With r2SCAN, we obtain for rhombohedral Ir3Te8 a formation energy of -0.29 eV per atom. Calculations on a hexagonal GaLaMg(11-21) slab (P-62m) with PBEsol yield a surface energy σ of 1.02 J/m². With r2SCAN, we obtain for rhombohedral In8Pd6Sc (R-3) a ħω_p (r²SCAN) of 4.10 eV, a r2SCAN electron-phonon resistivity at 77 K in the Ziman approximation of 3.19 μΩ-cm, a Drude momentum relaxation time at T = 300 K calculated with r²SCAN of 17.7 fs, a r2SCAN relative temperature coefficient of the electron-phonon resistivity, d(ln ρ)/dT, at 300 K of 0.348 % per K, a r2SCAN electrical resistivity anisotropy ratio (max/min) of 1.00 and a minimum over directions of the r2SCAN phonon-limited resistivity ρ at 300 K of 16.44 μΩ-cm. Calculations on NiTeO3 (Pnma) with r²SCAN+U yield a magnetization M of 0.00 μ_B/atom. With r2SCAN, we obtain for the (0001) surface of TiGeO3 (R-3) a surface energy σ of 0.03 J/m². With first-order quasi-harmonic phonons in HSE06 (with r²SCAN's k-mesh correction), we obtain for tetragonal AsB2P (P-4m2) a fraction of the positive expansion contribution compensated by NTE modes (mode Grüneisen parameter γi < 0) at 300 K, calculated with HSE06 of 0.00 %. Calculations on rhombohedral LaNa3O3 (R-3) (temperature: 300) with r2SCAN yield a lattice thermal conductivity κL in the c direction at 300 K from the phonon BTE with the r2SCAN functional of 2.23 W/m·K. Calculations on a tetragonal CaCdO4Zn2(1 0 2) slab (I-42m) with r2SCAN yield a surface energy σ of 0.90 J/m². Calculations on hexagonal Br2HSc (P63/mmc) with r²SCAN+rVV10 yield a max. principal κL (300 K, BTE, r2SCAN) of 15.48 W/m·K. Calculations on a monoclinic Ag4CdGe2S7(0 0 1) slab (Cc) with r²SCAN+rVV10 yield a surface energy σ of 0.49 J/m². Calculations on orthorhombic Mg3Pt5 (Cmmm) with linear response in r²SCAN yield an EPC constant λ calculated with r2SCAN of 0.28. With Meep, on r²SCAN, we obtain for orthorhombic As2AuSm (Pnma) a dense-line contrast of the mask of 94.6 % and a two-pitch best-focus delta of the mask of 7.6 nm. Calculations on orthorhombic Ga2O4Pb (Ama2) with DD-RSH-CAM with spin-orbit coupling yield a calculated energy gap of 5.75 eV. With AMSET without the carriers' screening of phonons (r²SCAN's bands fitted to HSE06's, with spin-orbit coupling), we obtain for orthorhombic ordered ZnSe0.25S0.75 (Pmm2) (temperature: 600, bands: hse06, carriers: holes, doping: 19) a μp at 600 K from AMSET of 13 cm²/Vs, a μh (AMSET, 600 K, second-best axis) of 8 cm²/Vs, a ratio of POP to total scattering rate for holes in the pristine crystal at T = 600 K of 94 %, an intrinsic hole–polar-phonon scattering rate at 600 K of 176.6 per ps, an AMSET-calculated mobility at 600 K for a hole concentration of 10¹⁹ cm⁻³ of 10 cm²/Vs and an electrical conductivity σ computed with AMSET for 10¹⁹ cm⁻³ hole doping at 600 K of 16 S/cm. Calculations on monoclinic Ag2CuO4Ru (P2/m) (temperature: 300, mass of: Ru, mass: 54.9) with Boltzmann equation in r²SCAN+U, with Ru's mass set to 54.9 (remark: without scattering by spins) yield a lattice thermal conductivity along the b axis at 300 K (BTE, r2SCAN+U) with the atomic mass of one element modified of 5.27 W/m·K and a lattice thermal conductivity along the c axis at 300 K (BTE, r2SCAN+U, one element's mass altered) of 6.53 W/m·K. With r²SCANh, we obtain for monoclinic GeLi2N2 (P21/c) a static dielectric constant κ of 26.0. Calculations on CaLaFeMoO6 (Pc) with r²SCAN+U yield a min. optical phonon freq. of 92 1/cm. Calculations on an orthorhombic AuOSc3(0 3 1) slab (Imma) with r²SCAN+rVV10 yield a surface energy σ of 1.83 J/m². Calculations on rhombohedral GeInTe3 (R-3) with r2SCAN (remark: without LO-TO splitting) yield a highest-frequency Γ mode without LO–TO splitting of 280 1/cm. Calculations on orthorhombic Al3Fe3Tc2 (Immm) with PBEsol yield a phonon-limited resistivity along the most conductive direction at 300 K of 52.01 μΩ-cm. Calculations on tetragonal AlCuSe4Zn2 (I-42m) with an optimally tuned hybrid (PBE-based, with a spin-orbit correction) yield a calculated band gap indirectness (E_dir − Eg) from the optimally tuned hybrid of 0.00 eV. Calculations on tetragonal CaCd3Se4 (I-42m) with r²SCAN+rVV10 yield a modulus of rigidity of 10 GPa and a tensile modulus of 27 GPa. With r2SCAN, we obtain for Ba3AlO5 (Pnma) (temperature: 300) a Γ_4ph/Γ_total of heat-carrying phonons at 300 K (r2SCAN, BTE) of 5.9 % and a Λ at κ_cum/κL = 0.5 (r2SCAN phonon BTE, 300 K) of 17.4 nm. With Boltzmann transport with scattering in proportion to the density of states (r²SCAN's bands fitted to HSE06's, with spin-orbit coupling), we obtain for MgAl2GeN4 (I-42m) (temperature: 300, bands: hse06, doping: 19) a Seebeck coefficient at 300 K and an electron concentration of 10¹⁹ cm⁻³ (scattering rate proportional to the DOS) of -168 μV/K and a Seebeck coefficient at 300 K and a hole concentration of 10¹⁹ cm⁻³ (scattering rate proportional to the DOS) of 433 μV/K. With r²SCAN+rVV10, we obtain for the (114) surface of CdSiBi2 (I-42d) a surface energy σ of 0.52 J/m². Calculations on monoclinic zirconium oxide (P21/c) with r2SCAN yield a calculated energy gap of 4.15 eV. Measurements on it find a band gap of 5.5 eV. With r2SCAN, we obtain for CaBeTe2 (I-42d) a calculated density of 4.37 g cm⁻³, a formation energy ΔEcp relative to the most competing phases of 196 meV per atom and a cohesive energy of 3.60 eV per atom. With r2SCAN, we obtain for rhombohedral AsSSc2 (R-3m) a formation energy of -1.87 eV per atom. Calculations on rhombohedral BaP2Sn2 (R-3m) (temperature: 300) with Boltzmann equation in the hybrid HSE06+D3 (remark: without scattering by electrons) yield a mean phonon thermal conductivity at 300 K from Boltzmann transport with the HSE06 hybrid functional of 9.55 W/m·K, a κL along the lowest-κ direction at 300 K (HSE06, BTE) of 8.22 W/m·K and a ratio of maximum to minimum directional lattice thermal conductivity at 300 K from the Boltzmann transport equation with HSE06 of 1.24. Calculations on hexagonal cadmium selenide with Boltzmann equation in r²SCAN+rVV10 yield a wave-like tunneling fraction of the lattice thermal conductivity at 300 K from the Boltzmann transport equation with r2SCAN of 1.18 %, a max-to-min anisotropy ratio of the phonon thermal conductivity at 300 K from r²SCAN BTE calculations of 1.09, a worst-direction phonon thermal conductivity kph at 300 K (Boltzmann transport, r2SCAN) of 5.12 W/m·K, a r2SCAN BTE mode-averaged phonon linewidth normalized by frequency at 300 K of 2.71 %, an average lattice thermal conductivity at 300 K from the Boltzmann transport equation with r2SCAN of 5.28 W/m·K and a mean phonon thermal conductivity κph at 300 K and 20 nm grain size calculated using r2SCAN with van der Waals corrections of 1.68 W/m·K. In the lab, it shows a thermal conductivity of 7.2 W/(m K) (polycrystal, 295 K, less the electrons' part, laser flash). With r²SCAN+rVV10, we obtain for rhombohedral CaMgS2 (R-3m) a modulus of rigidity of 47 GPa and a tensile modulus of 115 GPa. Calculations on tetragonal Ga2GeN4Zn (I-42m) with MPB, on r²SCAN with the gap of HSE06 yield a minimum waveguide pitch (two guides, λ = 532 nm) of 709 nm.